[r2SCAN meta-GGA] LaBiAl2O6 (lanthanum bismuth aluminum oxide) (Imm2), +3% uniaxial strain along [100] (remark: without LO-TO splitting): highest Γ-point phonon frequency = 753 cm⁻¹
[HSE06 hybrid DFT] Pt6AuAs (platinum gold arsenide) (Fm-3m), on the lattice of Pt6AuSb (remark: without LO-TO splitting): highest Γ-point phonon frequency = 179 cm⁻¹
[r2SCAN meta-GGA] CsK3NaH5 (Cm): mean atomic volume = 23 Å³/atom
[DFT-LDA] Na3GaI4 (sodium gallium iodide) (I4/mmm): bulk elastic modulus = 22 GPa
[optB88-vdW] WPt2S6 (tungsten platinum sulfide) (C2/m) (remark: doubtful: it includes the strain energy of another functional's geometry): heat of formation = -0.4 eV atom⁻¹
[PBE0-1/3] InGa3Te2S2 (P3m1): calculated smallest direct gap = 1.841 eV
[rev-vdW-DF2] BiSeI (C2/m): calculated smallest direct gap = 1.311 eV; vs experiment: BiSeI (Pnma): smallest direct gap 1.39 eV (film, room-temperature photoluminescence peak)
[MACE-MPA-0 (machine-learned potential)] RbAgH2Cl4 (I222): mean atomic volume = 26 Å³/atom
[EAM (force field)] Mg-Zr compound Mg3Zr2 (R-3m), +1% biaxial strain in the (0001) plane: min. optical phonon freq. at Γ (imag. as negative) = 60.92 cm⁻¹
[DD-r²SCANH] SrCaBi2F10 (strontium calcium bismuth fluoride) (C2): calculated band gap Eg = 7.9 eV
[r2SCAN meta-GGA] SrAl2S4 (strontium aluminum sulfide) (I422): mean atomic volume = 24 Å³/atom
[r²SCAN-L] LaYNi8Ge2 (lanthanum yttrium nickel germanide) (Immm) (remark: doubtful: it includes the strain energy of another functional's geometry): ΔE_mix vs. Cmmm LaNi4Ge and Cmmm YNi4Ge = 1.655 meV atom⁻¹
[SevenNet-0 (machine-learned potential)] SbPO5 (P4/nmm): C44 = 61.03 GPa, highest phonon frequency at q = 0 for the cell used in the calculation = 1058 cm⁻¹, polycrystalline Poisson's ratio ν (Hill average) = 0.265, longitudinal wave speed cL in a polycrystal = 7.372 km s⁻¹, S-wave velocity of the polycrystalline material = 4.168 km s⁻¹, ΘD (elastic) = 604.7 K
[mTASK] Hg4SSe2Te (P3m1), on the lattice of Cd4SSe2Te: calculated band gap Eg = 0.0 eV
[PET-OMat-S (machine-learned potential)] SrAu2GeS2Se2 (C2), on the lattice of SrAg2GeS2Se2: min. optical phonon freq. at Γ (imag. as negative) = 30.02 cm⁻¹
[rev-vdW-DF2] chalcopyrite CdGeAs2, at 2 GPa: calculated band gap Eg = 0.0 eV; vs experiment: CdGeAs2 (I-42d) at ambient pressure: band gap 0.54 eV (298 K)